Simulation summary

Within r²SCAN, Pt4Fe4Ga [I4/mmm] is found to have a calculated band gap of 0.00 eV.
ClGeH$_{3}$ [Cmc2$_{1}$] (external pressure of 2 GPa) was studied in rVV10 (remark: doubtful), where its hole mass (harmonic mean over directions) equals 1.074 m_e.
ordered Dy$_{2}$Sn$_{0.5}$Si$_{0.5}$S [I$\bar{4}$m2] was studied in SevenNet-0 (machine-learned potential), where its formation energy equals -1.36 eV per atom.
Within PET-OMAD-S (machine-learned potential), CuSbN2 [I-42d] (remark: without LO-TO splitting) is found to have a highest zone-center phonon of 591 cm⁻¹.
Co$_{4}$CuTa [F$\bar{4}$3m] was studied in GGA-PBEsol, where its density of states within about 0.2 eV of the Fermi level equals 1.341 states/eV per atom, its spin polarisation near the Fermi level equals -53.23 % and its largest spin moment on one atom equals 0.743 μB.
Within r²SCAN, Cu$_{2}$HgS$_{4}$Si [I$\bar{4}$2m] (external pressure of 6 GPa) is found to have an electron effective mass of 0.21 electron masses.
Cl$_{5}$Cs$_{2}$Tl [I4mm] (uniaxial strain ε = +0.75% along [110]) was studied in LAK, where its volume equals 36.3 Å³ per atom. When unstrained Cl5Cs2Tl (Pnma) is measured, the volume is 32.49 Å³/atom (diffraction).
Within PBE0, ordered In$_{0.4}$Al$_{0.6}$As$_{0.6}$Sb$_{0.4}$ [Imm2] ((001) in-plane biaxial strain of +1%) is found to have a calculated band gap of 1.67 eV.